Crystal & Symmetry & Functional & Volume per atom [Å³/atom] & lab value \\
\hline
YAg$_2$GaS$_4$ & I-4 & PBEsol & 23.2 & - \\
ZnSbSe & Pmn2$_1$ & LDA & 22.2 & - \\
YZr$_3$N$_4$ & Pm-3m & LDA & 12.0 & - \\
anatase-type ZrO$_2$ & I4$_1$/amd & r²SCAN & 14.4 & ZrO2 (P21/c): volume 11.70 Å³/atom (diffraction) \\